First-principles data

CsCl-type ZnLa / PET-OMat-S (machine-learned potential) / formation energy -0.3 eV per atom [lab value: formation enthalpy = -59.99 kJ/mol (powder, 298 K, solution calorimetry in liquid tin)]
TiAl (titanium aluminide) (space group P-3m1, #164) / PET-OMAD-S (machine-learned potential) / formation energy -0.2 eV per atom [lab value: TiAl (P4/mmm): formation enthalpy = -75 kJ/mol, or -0.39 eV/atom]
Ni3O (space group P6_322, #182) / DFT (LDA) (remark: doubtful: it includes the strain energy of another functional's geometry) / formation energy -0.2 eV per atom
Ti2RuC2N (space group P-3m1, #164) / DFT (LDA) (remark: doubtful: it includes the strain energy of another functional's geometry) / formation energy -0.8 eV per atom
Li2CaGeO4 (lithium calcium germanate) (space group I-42m, #121) / DFT (r2SCAN) (remark: doubtful: it includes the strain energy of another functional's geometry) / formation energy -2.5 eV per atom
Co6WTi (space group P-6m2, #187) / DFT-PBEsol / formation energy -0.2 eV per atom
brucite MgH2O2 (space group P-3m1) / PBE+D3(BJ) / formation energy -1.8 eV per atom [lab value: formation enthalpy = -924.66 kJ/mol (brucite, 298.15 K)]
Zr2HfN3 (space group I4/mmm, #139) / DFT (r2SCAN) / formation energy -1.9 eV per atom
ordered Mg0.5Zn0.5Te (space group P3m1, #156) / DFT (r2SCAN) / formation energy -0.8 eV per atom
AlRu2Ta3 (space group P4/mmm, #123) / PET-OMat-S (machine-learned potential) / formation energy -0.2 eV per atom
AgBiTe2 (silver bismuth telluride) (space group R-3m, #166) / LAK (remark: doubtful: it includes the strain energy of another functional's geometry) / formation energy 0.0 eV per atom
ZrNbC (space group R3m) / DFT-PBEsol / formation energy -0.6 eV per atom
AlRu3 (space group Immm, #71) / DFT (r2SCAN) / formation energy -0.2 eV per atom
LiO3Br (space group R3m) / PBE+D3 / formation energy -0.5 eV per atom [lab value: LiO3Br (phase not stated): formation enthalpy = -356.4 kJ/mol (single crystal, 298 K)]
Pb2CdTe3 (space group P-3m1) / DFT (LDA) / formation energy -0.3 eV per atom
Cu2TaTi (space group Pmmm, #47) / DFT (r2SCAN) / formation energy 0.0 eV per atom
VZr3 (space group Fm-3m, #225) / DFT-PBEsol / formation energy 0.2 eV per atom
cubic Laves phase Zn2Hf / PET-MAD-S 1.6 (machine-learned potential) / formation energy -0.3 eV per atom
AlB2-type ScB2 (space group P6/mmm) / DFT-PBEsol / formation energy -0.9 eV per atom [lab value: formation enthalpy = -307 kJ/mol (298 K, solute-solvent drop calorimetry)]
VTaN2 (space group Imm2, #44) / SevenNet-0 (machine-learned potential) / formation energy -1.0 eV per atom
Al2CuIr (space group P4/mmm, #123) / r²SCAN+SOC / formation energy -0.6 eV per atom
ScAuSn (space group P63/mmc) / DFT (LDA) (remark: doubtful: it includes the strain energy of another functional's geometry) / formation energy -0.7 eV per atom
MgNaAs (space group P4/nmm, #129) / DFT-PBEsol / formation energy -0.6 eV per atom
Cu2AlPt (space group I-4m2, #119) / MACE-MPA-0 (machine-learned potential) / formation energy -0.5 eV per atom
AlBNAs (space group R3m, #160) / revPBE / formation energy -0.5 eV per atom
rock-salt ZnO (space group Fm-3m) / DFT-PBEsol / formation energy -1.4 eV per atom [lab value: ZnO (zincite, P63mc): formation enthalpy = -348.28 kJ/mol (298 K)]
θ-TaN (space group P-6m2) / DFT-PBEsol / formation energy -1.3 eV per atom [lab value: TaN (phase not stated): formation enthalpy = -242.62 kJ/mol (298 K)]
AlB2-type ZrB2 (space group P6/mmm) / DFT-PBE / formation energy -1.0 eV per atom [lab value: formation enthalpy = -308.78 kJ/mol]
Ti4CN3 (space group P4/mmm, #123) / DFT (r2SCAN) / formation energy -1.7 eV per atom
ordered InP0.5As0.5 (space group I-42d, #122) / DFT-PBEsol / formation energy -0.2 eV per atom
Ni2CaSi2 (space group I4/mmm, #139) / PW91 (remark: doubtful: it includes the strain energy of another functional's geometry) / formation energy -0.6 eV per atom
zircon-type yttrium arsenate / DFT-PBEsol / formation energy -2.5 eV per atom